Formula	Space group	System	Method	Remark	Result	experiment
NbVSn2O8	Immm	-	DFT-r2SCAN	-	net magnetic moment 0.17 μB/atom	-
Zr3TiC4	Pm-3m	neutral Ti vacancy, 32-atom cell, from the pure elements	DFT-PBEsol	-	formation energy 8.33 eV	-
Ge3Si7	Cm	neutral F interstitial, 30-atom cell, Si-rich	DFT-PBE	-	formation energy -1.41 eV	-
NbMoS3Se	-	two-dimensional crystal	DFT-r2SCAN	doubtful	work function 6.13 eV	-
bct elemental tin	I4/mmm	-	DFT-PBE	-	lattice constant a 3.555 Å; lattice constant c 4.389 Å; density 7.106 g/cm³; mean distance to the nearest neighbour 3.337 Å; mean distance from Sn to its 12 nearest neighbours 3.410 Å	a = 3.182, c = 5.831 Å (diffraction); Sn (white, I41/amd): density 7.304 g/cm³ (293.15 K)
CaZn2P2	C2/m	silicon-on-phosphorus substitution, 12.5% Si doping, +1.5% biaxial strain in the (11-20) plane	DFT-PBEsol	-	calculated widest gap near the Fermi level 0.278 eV; calculated gap between filled and empty levels 0.000 eV	-
Cd2ZnS2Se	Imm2	(100) surface, 6.1 Å film	DFT-PBEsol	-	mean distance to the nearest neighbour 2.376 Å; distance between the film's outermost nuclei 4.360 Å; shortest distance between two atoms 2.241 Å	-
Ni2Pt2GeSi3	Pm	-	DFT-PBE	-	formation energy -0.51 eV/atom	-
InGaS2	-	neutral gallium vacancy in a sheet, supercell of 36 atoms	r²SCAN+D4	doubtful: the moment doesn't fit the electron count, so bands are partly filled on this k-mesh	net spin moment of the cell 0.559 μB; largest spin moment on one atom 0.031 μB	-
Si6GeC3Sn2	Cm	-	DFT-r2SCAN	doubtful: the cell and its end members may not have kept one structure	energy of mixing from Si3Ge2Sn and Si3C2Sn in the Cm structure -85.04 meV/atom	-
Y2Ni2SiTe	R3m	lanthanum-on-yttrium substitution (site 1 of 2), 1 of 8 replaced	DFT (LDA)	-	substitution energy 0.49 eV	-
PdNiGeSi	Pmm2	-	DFT-PBEsol	-	lattice constant a 3.238 Å; lattice constant b 3.338 Å; lattice constant c 4.963 Å	-
RbSrCO3F(11-20) surface	P-6m2	film thickness 13.2 Å	r²SCAN+D3(BJ)	-	calculated band gap 4.31 eV	-
Ta2O5 (ditantalum pentoxide)	Cmmm	(010) surface plane, film thickness 6.5 Å	MACE-MPA-0+D3(BJ) (machine-learned potential)	-	surface energy 0.92 J/m2	-
NaAuSe(11-20) surface	P63/mmc	film thickness 6.6 Å	DFT-PBEsol	-	calculated band gap 1.25 eV	-
Si2GeSn	Pmm2	-	DFT-PBEsol	-	volume 23.9 Å³/atom	-
K3B2Ta3O12	P-62m	nickel-on-boron substitution, 1 of 4 replaced	DFT-PBEsol	-	lattice constant a 8.899 Å; lattice constant c 3.911 Å; mean distance from the doped site to its 3 nearest neighbours 1.730 Å; change in volume per atom 2.267 %	-
MgZn2O3(010) surface	Imm2	film thickness 9.7 Å	DFT-PBEsol	-	electron affinity 4.46 eV	-
MnB2 (manganese diboride)	P6/mmm	neutral boron vacancy, B-rich environment, 24 atoms per supercell	DFT-PBEsol	-	formation energy 0.68 eV	-
Ti2Co2NiSi4(11-20) surface	P3m1	film thickness 7.5 Å	DFT-PBE	-	density of states within about 0.2 eV of the Fermi level 0.729 states/eV per atom	-
ThCu2H2	P6/mmm	neutral thorium vacancy, supercell of 30 atoms	DFT (LDA)	-	density of states within about 0.4 eV of the Fermi level 0.409 states/eV per atom	-
bcc elemental iron	-	-	EAM (force field)	-	bulk modulus 177 GPa	bulk modulus 167 GPa (α (bcc), 300 K)
In2GaAlP4(11-20) surface	P3m1	film thickness 8.1 Å	DFT-PBEsol	-	ionization energy 5.50 eV	-
TaAsO5	Pnma	-	HSE06@PBE	-	calculated band gap 4.93 eV	-